ordered Sn₁.₅Ge₁.₅N₄ (R3) by PBE (remark: doubtful: it includes the strain energy of another functional's geometry) → energy of formation 0.28 eV/atom
NiCoLa₂Se₆ (R3̄), applied [11̄00]–[0001] shear of +4.5% by SevenNet-l3i5 (machine-learned potential) → energy relative to the unstrained cell 1.917 meV/atom, shear stress 0.653 GPa
Ni₃Co (I4/mmm), ε_[001] = +1%, uniaxial by WC → density of states within about 0.2 eV of the Fermi level 1.274 states/eV per atom, mean Fermi velocity 2.624 10⁵ m/s, spin polarisation near the Fermi level -74.72 %, largest spin moment on one atom 1.679 μB; vs observed: unstrained Ni3Co (Fm-3m): ordered moment 1.9 μB (for Co, neutron diffraction)
Ti2Nb2VN5 (R3m), +1% biaxial strain in the (0001) plane by LDA → volume 9.5 Å³/atom
CdZnS2 (P-4m2) by r²SCAN → elastic constant C33 93.60 GPa, elastic constant C44 34.30 GPa, Poisson's ratio (Hill average) 0.341, longitudinal speed of sound in a polycrystal 4.761 km/s, transverse speed of sound in a polycrystal 2.340 km/s, elastic Debye temperature 278.2 K
CoPd (P-3m1) by MACE-MPA-0 (machine-learned potential) → energy of formation 0.05 eV/atom
Pb₃CdCs₄Br₁₂ (Im3̄m) by HSE06@PBE → calculated smallest direct gap 3.019 eV
MgCoO2 (P3m1) by MACE-MPA-0 (machine-learned potential) (remark: not the ground state) → volume 12.3 Å³/atom
cristobalite-like BPO₄ by GLLB-SC → mean electron mass 0.61 m_e
BiLiO₃ (R3̄) by PBE+D3 → mean electron mass 0.31 m_e
AlScCu₂O₄ (C2/m) by PBEsol → mean electron mass 0.66 m_e
B2 AlNi by PBE → lattice constant a 2.894 Å, density 5.870 g/cm³, mean distance to the nearest neighbour 2.506 Å; vs observed: a = 2.88 Å, density 5.9 g/cm³ (298 K)
InCu₂ScO₄ (C2/m), (001) plane strained biaxially by -2.25%, remaining dimensions unchanged by MACE-MPA-0 (machine-learned potential) → energy relative to the unstrained cell 14.99 meV/atom, mean in-plane stress, positive in tension -8.229 GPa
Bi₂Co₂TiZr (P4̄m2) by r²SCAN → volume 18.8 Å³/atom
Ni₅Ge₂Al₃ (P4/mmm) by PBE → energy of formation -0.43 eV/atom
Al₄Pd₄CoBa₂ (Cmce) by PBE → largest spin moment on one atom 0.000 μB
Hg₃Mg₄O₇ (R3̄m) by r²SCAN → density 8.453 g/cm³, mean distance to the nearest neighbour 2.226 Å, lattice constant a 3.115 Å, lattice constant c 56.86 Å, mean distance from the Hg site to its 6 nearest neighbours 2.403 Å
Al4SbPAs2 (Pm), +0.75% uniaxial strain along [001] by PBEsol → lattice constant a 7.044 Å, lattice constant b 4.054 Å, lattice constant c 7.097 Å, density 3.574 g/cm³, mean distance to the nearest neighbour 2.452 Å, shortest distance from As to its first shell of neighbours 2.452 Å
Cu (Fm-3m) by GFN1-xTB (tight binding) → volume 14.0 Å³/atom; vs observed: volume 11.60 Å³/atom (diffraction)
V₂HgP₄O₁₄ (P1̄), -2% (010) biaxial strain by PBE → net moment 0.11 μB/atom
InSc₃YN₅ (Cm) by PET-OMAD-S+D3(BJ) (machine-learned potential) → volume 11.8 Å³/atom
TiFe (Pm-3m) by SevenNet-0 (machine-learned potential) → energy of formation -0.48 eV/atom; vs observed: formation enthalpy -45 kJ/mol (at 298 K, by solution calorimetry)
Al₄Au₄HfBa (P4mm) by PBE → density 9.756 g/cm³, mean distance to the nearest neighbour 2.683 Å, lattice constant a 4.397 Å, lattice constant c 10.67 Å, mean distance from the Hf site to its 16 nearest neighbours 3.311 Å
Sr4Fe4O11 (Cmmm), -3% uniaxial strain along [001] by r²SCAN → calculated band gap 0.00 eV
Ga₂La (Imma) by PBEsol → volume 22.0 Å³/atom; vs observed: Ga2La (P6/mmm): volume 23.79 Å³/atom (diffraction)
GeSi₅C₅Sn (P3m1) by SevenNet-l3i5 (machine-learned potential) → shear modulus (Hill average) 75.49 GPa, Young's modulus (Hill average) 196.1 GPa, elastic constant C11 262.9 GPa, elastic constant C12 97.84 GPa, elastic constant C13 109.1 GPa, elastic constant C33 312.2 GPa
Al₂GaB₂As₅ (Imm2), ε_[100] = -2%, uniaxial by PBEsol (remark: doubtful: the gap is so narrow that the bands may be inverted) → hole mass (harmonic mean over directions) 0.229 m_e
ordered Sn₀.₅Si₀.₅ (F4̄3m), -1.5% (111) biaxial strain by GFN1-xTB (tight binding) → volume 27.0 Å³/atom
AlScY₂O₆ (P6̄m2) by HSE06 → calculated band gap 4.90 eV
ordered Sn₀.₅Ge₀.₅O₂ (P3̄m1) by optB86b-vdW → calculated smallest direct gap 1.620 eV
Sn₄Pt (Ccce) by r²SCAN → volume 23.9 Å³/atom; vs observed: volume 23.39 Å³/atom (diffraction)
TiHfSr₂O₆ (Pmm2), -3% (001) biaxial strain by PBE (remark: doubtful) → mean electron mass 0.89 m_e